Computed values

Measurements on AuSn4 (Aea2) find a volume of 24.84 Å³/atom (diffraction).
Task: estimate the PBEsol result for η-AuSn<sub>4</sub> (space group No. 68).
Answer: average volume per atom 24.8 Å3/atom

Task: estimate the PBEsol result for the (11-20) surface of ScInN2 (space group R-3m) (6.5 Å film).
Answer: IP 4.36 eV

Q: What does PBE0@PBE give for SnSi3O8 (space group Cmmm)?
A: The theoretical largest spacing between adjacent energy levels near the Fermi level is 6.126 eV and the theoretical energy gap between occupied and unoccupied states is 6.126 eV.

Task: estimate the LDA result for the (11-20) SiTiN<sub>2</sub> surface (space group No. 166) (4.2 Å thin film).
Answer: work function Φ 4.28 eV

Q: What does MACE-MPA-0 (machine-learned potential) give for the (11-20) facet of AlAuNi₂Sb₂ (space group No. 160) (slab thickness = 4.2 Å)?
A: The E<sub>surf</sub> is 0.75 J/m².

Task: estimate the PBEsol result for a lead-for-cadmium substitution (Pb<sub>Cd</sub>) in AuCdSn<sub>2</sub> (space group No. 164) (1/9 substitution).
Answer: length of lattice vector a 4.476 Å, lattice parameter c 5.721 Å, ⟨d<sub>NN</sub>⟩ (dopant site, 8-fold coordination) 3.128 Å and atomic volume change ΔΩ/Ω<sub>0</sub> 1.587 %

Q: What does SevenNet-0 (machine-learned potential) give for ordered In<sub>0.5</sub>AlGa<sub>0.5</sub>O<sub>3</sub> (space group No. 8)?
A: The ΔH<sub>f</sub> is -2.36 eV/atom.

Q: What does PBEsol give for a two-dimensional structure of boron nitride (space group No. 187) (1 monolayer)?
A: The IP is 5.91 eV.

Q: What does PBEsol give for hexagonal Pd<sub>2</sub>Ge?
A: The average volume per atom is 14.7 Å3/atom.

As measured, bulk SiO2 (quartz, P3121) has a band gap of 9.0 eV (approximate).
Task: estimate the HSE06@PBE result for the (0001) surface of alpha-quartz SiO2 (space group P3121) (7.3 Å film).
Answer: theoretical E<sub>g</sub> 5.41 eV

Task: estimate the EAM (force field) result for the (10-10) CoAg surface (space group No. 166) (4.6 Å thin film).
Answer: E<sub>surf</sub> 1.30 J/m²

Task: estimate the PBE result for Sr2ZrTiO6 (space group I4/m).
Answer: length of lattice vector a 5.681 Å, lattice parameter c 8.154 Å, D<sub>calc</sub> 5.178 g/cm3, mean NN distance 2.122 Å and mean Sr–neighbor distance (12 nearest neighbors) 2.863 Å